{"formula": "Ca2MgSe3", "sg": "P-3m1", "xc": "LDA", "energy of formation [eV per atom]": -1.8}
{"formula": "SrMg4SO4", "sg": "C2/m", "xc": "PBEsol", "bulk modulus [GPa]": 92}
{"formula": "CsRbK2OI2", "sg": "I4mm, tetragonal", "xc": "LDA", "volume [Å³ per atom]": 35}
{"formula": "Y4AgZn", "sg": "P4/mmm, tetragonal", "xc": "PBEsol", "volume [Å³ per atom]": 26}
{"formula": "HfAu2", "sg": "P6/mmm", "xc": "r²SCAN", "remark": "doubtful", "lowest optical phonon at the zone centre (negative if imaginary) [cm⁻¹]": 54.58}
{"formula": "Mg3ZnO4", "sg": "C2/m, monoclinic", "case": "at 4.5 GPa", "xc": "PBEsol", "volume [Å³ per atom]": 9}
{"formula": "alpha-germanium telluride", "case": "at 0.5 GPa", "xc": "PBEsol", "volume [Å³ per atom]": 26, "experimental value": "GeTe (Fm-3m) at ambient pressure: volume = 26.81 Å³/atom (diffraction)"}
{"formula": "LiBiTi2O6", "sg": "Pmm2", "xc": "r²SCAN", "remark": "doubtful", "mean electron mass [electron masses]": 1.36}
{"formula": "YLaIrZn", "sg": "F-43m, cubic", "xc": "HSE06", "volume [Å³ per atom]": 23}
{"formula": "BaGa2Se2Te2", "sg": "Cccm, orthorhombic", "xc": "HSE06", "bulk modulus [GPa]": 25}
{"formula": "LiLuNiSn", "sg": "F-43m", "xc": "r2SCAN+rVV10", "calculated smallest direct gap [eV]": 1.026}
{"formula": "Pt2Cu3Ni3", "sg": "Fmmm, orthorhombic", "xc": "r²SCAN", "energy of formation [eV per atom]": -0.1}